Computed values

The Ni_Co defect in Co2AuSn4 (space group R-3m, rhombohedral) (1 in 8) was studied in r2SCAN, where its ΔE_sub equals -0.72 eV.
Within PBEsol, a slab model of the (110) surface of Hf4C3N (about 11 Å thick ({100} on the underlying cubic axes), with Ge for the outermost C) is found to have a mean distance to the closest neighbouring atom of 2.249 Å, a thickness d from the bottommost to the topmost atom of 11.61 Å and a substituent–host nearest-neighbor distance in the film of 2.571 Å.
Within MACE-MPA-0 (machine-learned potential), Sn substituting for Ga (site 2 of 2) in In2Ga3AlAs6 (space group P-4m2) (1 in 6) is found to have a ΔE_sub of 0.92 eV.
WSiC2 (space group R3m, rhombohedral) was studied in BEEF-vdW, where its DOS within ~0.4 eV of E_F equals 0.368 states/eV per atom.
Within HSE06, the (110) facet of Ta5Mo (space group P4/mmm, tetragonal) (9.2 Å film) is found to have a work function of 4.94 eV.
The V_Pt⁰ defect (10-fold site) in Pt5SnSb (space group P4/mmm, tetragonal) (28-atom cell, from the pure elements) was studied in HSE06 (remark: doubtful: it includes the strain energy of another functional's geometry), where its formation enthalpy equals 1.02 eV.
Within r²SCAN+SOC, the As_Te defect in ordered Cd0.75Hg0.25Se0.5Te0.5 (space group Amm2, orthorhombic) (1 in 8) (remark: doubtful: it includes the strain energy of another functional's geometry) is found to have a ΔE_sub of 1.38 eV.
The (101) facet of Nb5Te4 (space group I4/m, tetragonal) (13.7 Å film) was studied in SOGGA, where its work function equals 3.92 eV.
Within LDA, the Pt_Ge defect in α-PbO2-type germanium oxide (1 in 16) is found to have a calculated max. energy gap near E_F of 1.622 eV and a calculated energy gap between occupied and unoccupied states of 1.622 eV. In experiments on undoped GeO2 (rutile, P42/mnm), the optical gap is 5.35 eV (direct-allowed transition).
Sr3Fe3Si2NbO14 (space group P321) was studied in r²SCAN0 (remark: not the ground state), where its calculated max. energy gap near E_F equals 5.105 eV, its calculated energy gap between occupied and unoccupied states equals 5.105 eV and its maximum local spin moment equals 4.239 Bohr magnetons. Experimentally, Sr3Fe3Si2NbO14 (P321) has an ordered moment of 3.87 μB (for Fe, 1.8 K, neutron powder diffraction).
RaMn2O3 (space group C2/m, monoclinic) was studied in PBEsol, where its maximum local spin moment equals 3.850 Bohr magnetons.
Within r²SCAN+SOC, the V_Ta⁰ defect in Ta4Al5 (space group I4/mmm, tetragonal) (27-atom cell) is found to have a DOS within ~0.4 eV of E_F of 0.434 states/eV per atom.